Calculated properties

* Ni3Si in Pm-3m, (111) surface, 8.0 Å film: RPBE calculated VBM–CBM gap 0.00 eV; vs lab value: bulk Ni3Si (Pm-3m): band gap = 0 eV (metallic, no gap)
* beta-TaNO in P21/c, (001) surface, 5.1 Å film: AM05 EA 4.73 eV
* hexagonal Ca3 S2 Se1 in P-6m2, (11-20) surface plane, film 8.0 angstroms in thickness: HSE06@PBE EA 2.08 eV
* orthorhombic platinum nickel silicide (PtNiSi2) in Pmc21, (010) surface plane, film 11.7 angstroms in thickness: GGA-PBEsol electronic DOS in a window of about ±0.2 eV centered on the Fermi energy 0.506 states/eV per atom
* trigonal As1 In3 N1 P1 in P3m1, (11-20) surface plane, film 4.0 angstroms in thickness: GGA-PBEsol EA 3.84 eV
* orthorhombic titanium vanadium oxide (TiVO4) in Cmmm, (100) surface plane, film 6.4 angstroms in thickness: GGA-PBE max. atomic spin moment ms 0.967 Bohr magnetons
* monoclinic Mg4 Se3 Te1 in Cm: SevenNet-l3i5+D3(BJ) (machine-learned potential) V/N 27.5 A^3/atom
* monoclinic Al2 B1 Ga3 In2 P8 in Pm: GGA-PBEsol average electron effective mass 0.34 m_e
* tetragonal Mo-Al compound MoAl2 in P4/mmm, Al_Mo^{0} center, 36-atom supercell: r²SCAN electronic DOS in a window of about ±0.4 eV centered on the Fermi energy 0.362 states/eV per atom
* wurtzite GaP in P63mc, (10-10) surface plane, film 10.0 angstroms in thickness: rSCAN calculated VBM–CBM gap 1.73 eV; vs lab value: GaP (P63mc): band gap = 2.19 eV (nanostructure, film, 10 K, photoluminescence excitation)
* hexagonal C2 Si1 Zr1 in P63mc, (10-10) surface plane, film 8.6 angstroms in thickness: HSE06@PBE EA 2.67 eV
* hexagonal C1 Si1 in P63/mmc, (10-10) surface plane, film 12.4 angstroms in thickness: GGA-PBE (remark: doubtful: it includes the strain energy of another functional's geometry) surface energy per unit area 2.97 J/m²; vs lab value: C1 Si1 (phase not stated): mean surface energy = 2.8 J/m² (ceramic)
* rhombohedral Ge1 Sb2 Te4 in R-3m, Al_Ge center, substitution level 1/4: r²SCAN electronic DOS in a window of about ±0.4 eV centered on the Fermi energy 0.401 states/eV per atom
* Pb3SeTe2 in P-3m1, (10-10) surface, 15.8 Å film: HSE06@PBE EA 3.86 eV
* rock-salt NbC: GGA-PBE a-axis length 4.483 Å; vs lab value: a = 4.471 Å (before irradiation)
* fluorite-type CoSi2 in Fm-3m, Sn substituting for Si, 1 in 16: DFT-LDA substitution energy 1.77 eV
* monoclinic Os-Ru-Al compound OsRuAl4 in C2/m: PET-OMAD-S (machine-learned potential) V/N 13.7 A^3/atom
* trigonal Mo3 S4 Se4 W1 in P3m1, P_Se center (site 4 of 4), 8.33% P-doped: GGA-PBEsol (remark: doubtful) total magnetic moment per cell 0.010 Bohr magnetons, max. atomic spin moment ms 0.002 Bohr magnetons
* monoclinic manganese selenide (MnSe) in C2/m, I_Se center, +2% biaxial strain in the (11-20) plane, 1/18 doping: BLYP calculated widest band gap in the vicinity of the Fermi level 0.611 eV, calculated energy of the lowest unoccupied state relative to the highest occupied state 0.000 eV; vs lab value: undoped MnSe (NaCl type, Fm-3m): band gap = 2.5 eV
* LiAgF2 in P63/mmc, (11-20) surface, 7.3 Å film: GGA-PBEsol surface energy per unit area 0.56 J/m²
* rhombohedral graphite (C) in R-3m, sheet, 1 layer: r²SCAN (remark: doubtful) electron work function 4.30 eV; vs lab value: C (graphene, P63/mmc): work function = 4.6 eV (monolayer)
* Sn5SSe4 in R-3m, (11-20) surface, 4.2 Å film: GGA-PBEsol EA 3.64 eV
* monoclinic O8 Si1 Ti1 Zr2 in C2/m: GGA-PBEsol (remark: doubtful: it includes the strain energy of another functional's geometry) ΔEf -3.08 eV/atom
* tetragonal Fe-Co compound Fe4Co in I4/mmm: AM05 total magnetic moment per atom 2.34 μB per atom